r2SCAN-L predicts that Se1 Te1 (F-43m, No. 216) has a density of states within about 0.2 eV of the Fermi energy of 0.990 states/eV per atom, an average v<sub>F</sub> of 4.462 10⁵ m/s and an energy relative to the P1 phase of 545.2 meV atom⁻¹.
PBEsol gives PtCuAl (Imma) a density of states within about 0.2 eV of the Fermi energy of 0.374 states/eV per atom.
r2SCAN+rVV10 gives SrCaNb2O6 (I-42m) a density of states within about 0.2 eV of the Fermi energy of 0.281 states/eV per atom.
r2SCAN+rVV10 gives Pd5Hg (P4/mmm) (remark: doubtful) a density of states within about 0.2 eV of the Fermi energy of 1.212 states/eV per atom.
PBEsol predicts that Al1 Cu3 Ir1 Ni3 (R3m, No. 160) has a density of states within about 0.2 eV of the Fermi energy of 0.808 states/eV per atom.
HSE06 predicts that As2 Au4 Ca1 (R-3m, No. 166) has a density of states within about 0.2 eV of the Fermi energy of 0.109 states/eV per atom.
r2SCAN gives CsCuAs (C2/m) (-1.5% biaxial strain in the (100) plane) a density of states within about 0.2 eV of the Fermi energy of 0.617 states/eV per atom.
BLYP gives B3 C1 Ti4 (Pm-3m, No. 221) (on the lattice of Hf4B3C) a density of states within about 0.2 eV of the Fermi energy of 0.634 states/eV per atom.
PBEsol+U predicts that HfAuAg (I4mm) has a density of states within about 0.2 eV of the Fermi energy of 0.514 states/eV per atom and an average v<sub>F</sub> of 2.461 10⁵ m/s.
r2SCAN predicts that HfV3Pb2C2 (P3m1) has a density of states within about 0.2 eV of the Fermi energy of 0.542 states/eV per atom.
HSE06 predicts that Al1 Cr6 P1 (Pm-3, No. 200) has a density of states within about 0.2 eV of the Fermi energy of 0.474 states/eV per atom, a G<sub>H</sub> of 161.3 GPa, a Hill Young's modulus E<sub>H</sub> of 403.9 GPa, an elastic stiffness coefficient c<sub>11</sub> of 530.9 GPa, an elastic stiffness coefficient c<sub>12</sub> of 142.2 GPa and an elastic stiffness coefficient c<sub>44</sub> of 142.3 GPa.
LDA gives Heusler NbCo2Al (Fm-3m) (-1.5% uniaxial strain along [001]) a density of states within about 0.2 eV of the Fermi energy of 0.758 states/eV per atom, an average v<sub>F</sub> of 2.265 10⁵ m/s, a spin polarisation of the electronic states near the Fermi level of 2.89 % and a maximum local spin moment of 0.804 μ_B. Measurements on unstrained NbCo2Al (Fm-3m) find an ordered moment of 0.67 μB (for Co).